{"formula": "KEuSiS4", "sg": "P21", "xc": "HSEsol", "volume per atom [Å³ per atom]": 25, "measured": "volume 24.64 Å³/atom (170 K, diffraction)"}
{"formula": "EuMnO3 (europium manganite)", "sg": "Pnma", "xc": "PBEsol", "volume per atom [Å³ per atom]": 11, "measured": "volume 11.67 Å³/atom (diffraction)"}
{"formula": "NaBa4Sb3O12", "sg": "Im-3m", "xc": "BLYP", "lattice parameter a [Å]": 8.506, "measured": "a = 8.221 Å (cubic)"}
{"formula": "KDP-type ADA", "xc": "PBE", "lattice parameter a [Å]": 7.555, "c [Å]": 8.425, "measured": "a = 7.7, c = 7.716 Å (KDP type, 298 K)"}
{"formula": "carlinite (thallous sulfide)", "xc": "HSEsol", "calculated energy band gap [eV]": 1.1, "measured": "band gap 1.12 eV (anti-CdI2-type superstructure, optical absorption)"}
{"formula": "NdVO4", "sg": "I41/amd", "xc": "LAK", "remark": "4f levels left out", "calculated energy band gap [eV]": 3.4, "measured": "optical gap 3.72 eV (zircon, single crystal, 298 K, direct, optical absorption)"}
{"formula": "potassium nitrate phase II", "xc": "r²SCAN", "atomization energy per atom [eV/atom]": 3.89, "measured": "cohesive energy 1804.1 kJ/mol (enthalpy of atomisation at 298.15 K)"}
{"formula": "defect chalcopyrite mercury thiogallate", "sg": "I-4", "xc": "BEEF-vdW", "volume per atom [Å³ per atom]": 24, "measured": "volume 22.21 Å³/atom (diffraction)"}
{"formula": "SrMgF4", "sg": "P21", "xc": "vdW-DF3-opt2", "calculated Eg^dir [eV]": 6.71}
{"formula": "gamma-CuI", "sg": "F-43m", "xc": "AM05", "bulk modulus K [GPa]": 45, "measured": "bulk modulus 36.6 GPa (powder, high-pressure neutron diffraction)"}
{"formula": "Nd4InSbS9", "sg": "P43212", "xc": "LAK", "volume per atom [Å³ per atom]": 25, "measured": "volume 23.53 Å³/atom (293 K, diffraction)"}
{"formula": "bismuthinite (bismuth(III) sulfide)", "xc": "BEEF-vdW", "remark": "from a calculation that gave no moduli", "elastic stiffness c11 [GPa]": 19.4, "elastic stiffness c12 [GPa]": 11.6, "elastic stiffness c13 [GPa]": 10.3, "elastic stiffness c33 [GPa]": 47.1, "elastic stiffness c44 [GPa]": 24.4, "elastic stiffness c66 [GPa]": -0.8}
{"formula": "YNiAl", "sg": "P-62m", "xc": "vdW-DF3-opt2", "E_f [eV/atom]": -0.6}
{"formula": "cattierite (cobalt disulfide)", "xc": "PBE0", "calculated Eg^dir [eV]": 1.56}
{"formula": "NaInSe2", "sg": "R-3m", "xc": "HSEsol", "E_f [eV/atom]": -0.9}
{"formula": "Cr2SiO4", "sg": "Fddd", "xc": "optB86b-vdW", "μ_spin(Cr) [μB]": 2.61}
{"formula": "DyCuGe", "sg": "P63mc", "xc": "revPBE", "E_f [eV/atom]": -0.7}
{"formula": "Fe3Al2Si3O12", "sg": "Ia-3d", "xc": "PBEsol", "bulk modulus K [GPa]": 171, "measured": "bulk modulus 176 GPa (garnet, 298 K)"}
{"formula": "rhodochrosite (manganese(II) carbonate)", "xc": "optB88-vdW", "lattice parameter a [Å]": 4.785, "c [Å]": 15.509, "measured": "a = 4.777, c = 15.664 Å (calcite type (rhodochrosite), 299 K, X-ray diffraction)"}
{"formula": "α-FeP4", "sg": "P21/c", "case": "on the r2SCAN structure", "xc": "HISS", "calculated Eg^dir [eV]": 2.50, "measured": "band gap 0.32 eV (monoclinic, 300 K, thermal gap, twice the resistivity activation energy, resistivity vs temperature)"}
{"formula": "AlB2-type scandium diboride", "xc": "MS2", "bulk modulus K [GPa]": 200, "measured": "bulk modulus 196 GPa (powder, high-pressure X-ray diffraction)"}
{"formula": "spinel tricobalt tetrasulfide", "xc": "PET-OMATPES (a learned potential that was trained on r2SCAN), at its own relaxed structure and not DFT's", "volume per atom [Å³ per atom]": 14, "measured": "volume 14.91 Å³/atom (diffraction)"}
{"formula": "AlVTe2O8", "sg": "P21/c", "xc": "PBE", "E_f [eV/atom]": -1.8}
{"formula": "α-lithium iridate", "sg": "C2/m", "xc": "revPBE", "isotropic shear modulus [GPa]": 52.9, "tensile modulus (isotropic) [GPa]": 137, "ν_iso": 0.294, "elastic stiffness c11 [GPa]": 214, "elastic stiffness c12 [GPa]": 79.0, "elastic stiffness c13 [GPa]": 66.6}
{"formula": "Na3WO4Cl", "sg": "P4/nmm", "xc": "vdW-DF-cx", "calculated energy band gap [eV]": 4.7}
{"formula": "wurtzite zinc(II) oxide", "sg": "P63mc", "xc": "PBE", "highest Γ-point phonon frequency including LO-TO splitting [1/cm]": 519, "measured": "zone-centre LO phonon 72 meV (approximate)"}
{"formula": "monoclinic molybdenum dioxide", "sg": "P21/c", "xc": "r2SCAN+D4", "μ_spin(Mo) [μB]": 0.00}
{"formula": "Co2FeSi", "sg": "Fm-3m", "xc": "PBE0", "E_f [eV/atom]": -0.5, "measured": "formation enthalpy -154 kJ/mol, or -0.398 eV/atom (powder, 298 K, high-temperature direct synthesis calorimetry)"}
{"formula": "Ca4GdO(BO3)3 (gadolinium calcium oxyborate)", "sg": "Cm", "xc": "vdW-DF2", "isotropic shear modulus [GPa]": 42.7, "tensile modulus (isotropic) [GPa]": 112, "ν_iso": 0.308, "elastic stiffness c11 [GPa]": 160, "elastic stiffness c12 [GPa]": 61.3, "elastic stiffness c13 [GPa]": 74.4}
{"formula": "double perovskite cesium sodium iron chloride", "sg": "Fm-3m", "xc": "r²SCAN", "calculated Eg^dir [eV]": 1.69, "measured": "optical gap 2.1 eV (roughly, at room temperature, by optical absorption and photoluminescence, on a single crystal)"}
{"formula": "Magnéli phase tetratitanium heptoxide", "xc": "r2SCAN0", "net magnetization [μB/atom]": 0.1}
{"formula": "Nd2Ti2O7 (neodymium dititanate)", "sg": "P21", "xc": "revPBE", "remark": "of the electrons alone, at long wavelengths", "refractive index n": 2.31, "linear birefringence": 0.134}